Within PET-OMAD-S (machine-learned potential), MgAgAs-type TiPtGe (under uniaxial strain of +1.5% in the [110] direction) is found to have a ΔE vs. the undeformed cell of 2.055 meV atom⁻¹ and an applied uniaxial stress (σ > 0 for tension) of 2.566 GPa. Within PET-OMAD-S (machine-learned potential), Au3Hg2 (I4/mmm) is found to have a softest optical mode frequency at q = 0 (negative if unstable) of 29.35 cm-1. Sc2InN3 (P-3m1) (at 4 GPa) was studied in evGW0@PBEsol, where its calculated min. direct gap equals 3.324 eV. Within DFT-PBEsol, Ti6Zn2C (P4/mmm) (remark: without LO-TO splitting) is found to have a highest optical phonon frequency at Γ of 740 cm-1. Within PBEsol+DMFT, Y2Pd4AlGa3 (Amm2) is found to have a largest paramagnetic-state d-shell local moment at long times of 0.021 μ_B, a largest instantaneous d-shell moment m_inst of 0.744 μ_B and a quasiparticle mass enhancement of 1.010. ZrNbN2 (Pmma) was studied in SCAN, where its cell volume per atom equals 11.4 Å³/atom. Within DFT-PBEsol, NaAgYInI6 (R3) is found to have a cell volume per atom of 37.9 Å³/atom. Within DFT (LDA), Cd3NCl2I (Pm) (remark: doubtful: it includes the strain energy of another functional's geometry) is found to have an E_f of -0.56 eV per atom. Within PET-OMAD-S (machine-learned potential), GaAlB2Sb4 (Amm2) is found to have an orientation-averaged phonon thermal conductivity at 300 K of 32.77 W m-1 K-1 and a mean κ_lat of the monoisotopic crystal at T = 300 K of 34.03 W m-1 K-1. Rb2AuCuSe2 (C2/m) was studied in DD-r²SCANH, where its calculated min. direct gap equals 3.174 eV. niobium(II) oxide (NbO) (Pm-3m) was studied in PET-OMat-S (machine-learned potential), where its softest optical mode frequency at q = 0 (negative if unstable) equals 134.5 cm-1. When FeCo2Ge (Fm-3m) is measured, the saturation moment per atom is 1.385 μB (full-Heusler). Within DFT-r2SCAN, Heusler FeCo2Ge is found to have a net magnetic moment μ of 1.50 Bohr magnetons per atom. Pb7CdTe8 (Pmmm) was studied in DFT-r2SCAN (remark: doubtful), where its hole eff. mass (directional harmonic avg.) equals 0.114 m₀. Ca2Rh3Cu (R-3m) was studied in DFT-r2SCAN, where its softest optical mode frequency at q = 0 (negative if unstable) equals 99.71 cm-1. ZrPt2S2Te4 (P3m1) was studied in BEEF-vdW, where its E_f equals -0.46 eV per atom. In4Sb3P (Cm) (+1% uniaxial strain along [001]) was studied in SevenNet-l3i5 (machine-learned potential), where its cell volume per atom equals 34.0 Å³/atom.